monoclinic Hf0.75Zr0.25O2, space group P21/c, stress-free, one quasi-random Hf24Zr8O64 cell by DFT-PBEsol => average low-frequency dielectric constant at constant strain 18.8, lowest principal clamped static permittivity ε^S 15.4, intermediate principal low-frequency dielectric constant at constant strain, ionic plus electronic 19.4, ε_max^S (static, largest principal value) 21.6
cubic AlNi(501) (Pm-3m), unreconstructed, vicinal to Al-ended (100), lowest-energy edge termination in PBEsol at midway chemical potentials, whose least coordinated atom is Al with 8 neighbours, with 0.5 fewer Al atoms per period than the crystal and its terraces would have by LDA on rescaled PBEsol geometries (remark: not checked against measurements) => work function Φ 4.30 eV [measured: AlNi (CsCl structure (B2), Pm-3m): work function = 4.81 eV ((110) face, photoemission low-energy cutoff)]
gaseous HfF2(NMe2), name: (dimethylamido)difluorohafnium by ωB97X-D3(BJ) => zero point energy (ZPE) 2.328 eV
aqueous reaction Si(NH2)2F-NHSiH3 + F⁻ (Si–N cleavage, SiN_x cluster model), no further explicit waters, etchant at 1 mol/L, associative path by ωB97M-V/SMD//B3LYP-D4 (remark: this method missed its lab check; with so few waters the separated reactants lie too high, so the etchant seems too reactive) => G_rel of the reactant complex (RC) at 25 °C, with the infinitely separated reactants set to zero -3.4 kJ mol⁻¹, Gibbs free energy of the first transition state (Si-F bond formation) relative to the separated reactants at 25 °C 12.2 kJ mol⁻¹, ΔG of the adduct intermediate with respect to the separate reactants at 25 °C -56.9 kJ mol⁻¹, relative free energy of TS2 at 25 °C (Si-N cleavage, separated reactants taken as zero) 70.0 kJ mol⁻¹, relative free energy of the product complex (PC) at 25 °C, with the sum of the isolated reactants set to zero 41.1 kJ mol⁻¹
the reaction Ta(CH3)3Cl* → Ta(CH3)3* + Cl* on N-terminated ε-TaN(10-11) by rev-vdW-DF2 (remark: this method puts whole depositions too far uphill) => reaction energy at infinite separation of the adsorbed species -0.53 eV
a-SiOCN containing 11 at.% H (Si40O40N18C10H14 cell), reaction Si-O + H2O → Si-OH + H-O of one molecule with one Si-O bond, at one 1.66 Å bond picked as typical, with the attacked Si bonded to 2 O, 1 N and 1 C, and the leaving O to 2 Si at an angle of 120° to the bond, before the molecule comes by r²SCAN+rVV10 (remark: the glass is a bond-switching model) => q_Bader(attacked Si) 3.07 e, leaving O Bader charge -1.63 e
Si0.5Ge0.5(100)-(2×1), with one H on each dimer atom, surface Si atom (bonded to Si and Ge, and to 2 F of the adsorbate; 0.6 Å below the adsorbate-free surface's top heavy atom) beside reacted ClF3 (split into Cl (on Si) and 3 × F (on Si)), coverage 0.82 per nm² by PBEsol ΔSCF on r²SCAN+rVV10 geometries (remark: one random arrangement of the alloy; other products may be lower) => BE(Si 2p3/2) relative to E_vac of the surface prior to adsorption (single-line experimental calibration) 106.02 eV, binding energy offset of the silicon 2p3/2 photoemission peak from the substrate's own peak 1.93 eV
zinc-blende ZnS (F-43m), interstitial O, in the lowest form on its migration path by hybrid DFT (HSE06) (remark: not checked against measurements) => minimum principal component of the elastic dipole tensor for q = 0 (positive = expansive) 2.9 eV, median of the three elastic dipole tensor eigenvalues for the defect with charge 0 (positive when the crystal tends to expand) 3.1 eV, maximum eigenvalue of the elastic dipole tensor Pij for q = 0 (positive = expansive) 10.9 eV